chalcopyrite CdSiAs2: calculated and measured properties

Lattice constant a. Calculations give 5.876 Å with GGA-PBEsol, 5.92 Å with r²SCAN, 5.925 Å with optB86b-vdW, 5.914 Å with HSE06, 5.883 Å with AM05, 5.88 Å with MS2, 5.924 Å with vdW-DF3-opt2, 5.913 Å with PBE0, 6.007 Å with rVV10, 5.978 Å with GGA-PBE, 5.959 Å with optB88-vdW, 5.809 Å with LDA, 5.991 Å with B3LYP and 5.883 Å with revPBE+D3. Measurements give 5.884 Å (chalcopyrite, 298 K).

Melting point. Calculations give 889.6 K with GGA-PBEsol and 1178 K with r²SCAN. In the lab it is 857 °C, or 1130 K (or peritectic or liquidus temperature).

Electronic dielectric constant. Calculations give 11.38 with r²SCAN, 10.7 with r2SCAN with independent particles and HSE06's gap, on the r2SCAN structure, 13.4 with PBE+D3, 13.8 with GGA-PBEsol, 12.8 with revPBE+D3, 10.5 with r2SCANh, 10.6 with r2SCAN with independent particles and G0W0's gap, on the r2SCAN structure, 14.3 with GGA-PBE, 9.63 with r2SCAN0, 11.3 with r2SCAN, on the r2SCAN+rVV10 structure, 10.3 with PBE0, 10.7 with r2SCAN shifted to the HSE06 gap, 13.7 with LDA and 10.6 with HSE06. Experiment gives 11.6 (in the basal plane).

Density. Calculations give 5.033 g/cm³ with r²SCAN, 5.09 g/cm³ with r2SCAN+rVV10, 5.17 g/cm³ with HSEsol, 5.074 g/cm³ with GGA-PBEsol, 5.08 g/cm³ with SCAN, 4.863 g/cm³ with GGA-PBE, 5.07 g/cm³ with r2SCANh, 5.09 g/cm³ with r2SCAN+D4, 4.97 g/cm³ with rev-vdW-DF2, 5.24 g/cm³ with HSE06+D3 and 5.03 g/cm³ with HSE06. Measurements give 5.12 g/cm³ (chalcopyrite, X-ray density, X-ray diffraction) and 5.117 g/cm³ (chalcopyrite, X-ray).

Hole mobility at 300 K. Calculations give 578.4 cm²/(V s) with PBEsol on HSE06 bands + spin-orbit coupling. Experiment gives 500 cm²/(V s) (295 K).

Lattice constant c. Calculations give 11 Å with vdW-DF3-opt2, 10.95 Å with HSE06, 10.9 Å with LDA, 10.96 Å with GGA-PBEsol, 10.89 Å with r2SCAN+D4, 10.88 Å with revTPSS, 10.94 Å with r²SCAN, 10.89 Å with r2SCAN+rVV10, 11.1 Å with GGA-PBE, 10.95 Å with PBE0, 11.15 Å with revPBE, 11.13 Å with rVV10, 10.89 Å with r2SCAN0 and 10.77 Å with revPBE+D3. Experiment gives 10.882 Å (chalcopyrite, 298 K) and 10.88 Å.